DFT results

formula & space group & method & remark & atomic volume [Å³/atom] & measured \\
\hline
Tl$_3$Zn & Imm2, No. 44 & PET-MAD-S 1.6 (machine-learned potential) & - & 27.3 & - \\
ordered MgIn$_{0.5}$Al$_{1.5}$O$_4$ & Cm, No. 8 & MACE-MPA-0 (machine-learned potential) & - & 10.7 & - \\
ordered Ba$_{0.5}$Sr$_{0.5}$HfO$_3$ & Amm2, No. 38 & DFT (PBEsol) & - & 14.0 & - \\
Al$_2$Ga$_2$InN$_6$Sc & Cm, No. 8 & DFT (PBE) & - & 12.5 & - \\
Cu$_2$Th & P6/mmm, No. 191 & DFT (PBEsol) & - & 18.5 & volume 19.29 Å³/atom (diffraction) \\
CaCuPt$_4$ & Cmmm, No. 65 & DFT (PBEsol) & - & 17.1 & - \\
beta-germanium nitride & - & MACE-MPA-0+D3(BJ) (machine-learned potential) & - & 12.5 & - \\
AlMo$_6$Pt & Pm$\bar{3}$, No. 200 & DFT (PBE) & - & 15.5 & - \\
ordered PdPtSi$_{1.5}$Ge$_{0.5}$ & Pm, No. 6 & DFT (PBEsol) & - & 15.0 & - \\
potassium hexachloromolybdate(IV) (K$_2$MoCl$_6$) & Fm$\bar{3}$m, No. 225 & PET-OMat-S (machine-learned potential) & - & 28.2 & volume 26.55 Å³/atom (diffraction) \\
SnPtSe4 & P2/c & rev-vdW-DF2 & - & 24.0 & - \\
ordered Al$_{0.75}$Ga$_{0.25}$Te$_{0.5}$Se$_{0.5}$ & C2, No. 5 & AM05 & - & 25.0 & - \\
CuZnS2 & P3m1 & DFT (PBEsol) & - & 18.1 & - \\
ZnTe & F-43m & DFT-LDA & - & 27.8 & volume 28.08 Å³/atom (diffraction) \\
As$_2$Ga$_3$P & Cm, No. 8 & GFN1-xTB (tight binding) & - & 23.4 & - \\
CN$_3$TaW$_3$ & P4mm, No. 99 & PET-OMAD-S (machine-learned potential) & doubtful: it relaxed to a cell whose proportions differ from the given one's by over 8% & 10.5 & - \\
antimony oxysulfide (Sb$_2$OS$_2$) & C2/m, No. 12 & PET-OMAD-S+D3(BJ) (machine-learned potential) & - & 19.7 & Sb2OS2 (P-1): volume 21.36 Å³/atom (diffraction) \\
silicon (Si) & - & DFT (PBE) & - & 20.5 & volume 20.02 Å³/atom (300 K, diffraction) \\
Pb$_3$S$_4$Sn & P4/mmm, No. 123 & MACE-MPA-0 (machine-learned potential) & - & 26.7 & - \\
tetragonal tungsten disilicide & I4/mmm, No. 139 & DFT (PBEsol) & - & 13.4 & volume 13.48 Å³/atom (diffraction) \\
Ge$_3$Si$_2$Sn & Cm, No. 8 & DFT (PBEsol) & - & 23.4 & - \\
CaMgS$_2$ & R$\bar{3}$m, No. 166 & DFT (PBE) & - & 20.5 & - \\
InNa$_3$ & Fm$\bar{3}$m, No. 225 & DFT (PBE) & - & 30.0 & - \\
Ag$_3$Ta & Pm$\bar{3}$m, No. 221 & EAM (force field) & - & 17.1 & - \\
MgAl & R-3m & EAM (force field) & - & 19.1 & - \\
CuAu-ordered GaSb$_{0.5}$As$_{0.5}$ & - & r2SCAN+D4 & - & 25.4 & - \\
O$_8$Si$_3$Zr & Fmm2, No. 42 & rigid-ion Morse (force field) & - & 21.2 & - \\
C15 Zn$_2$Zr & Fd$\bar{3}$m, No. 227 & DFT (PBE) & - & 16.9 & volume 16.86 Å³/atom (diffraction) \\
As$_2$Ba$_2$Cd & Cmc2$_1$, No. 36 & PET-MAD-S 1.6 (machine-learned potential) & - & 32.8 & volume 32.18 Å³/atom (150 K, diffraction) \\
ordered BiSbS$_{1.5}$Te$_{1.5}$ & Cm, No. 8 & PET-OMAD-S (machine-learned potential) & - & 28.8 & - \\
CuAu-I Ga$_{0.5}$Al$_{0.5}$As & - & r2SCAN meta-GGA & - & 22.8 & - \\
ordered HfS$_{1.25}$Se$_{0.75}$ & Cm, No. 8 & r2SCAN+D3(BJ) & - & 23.4 & - \\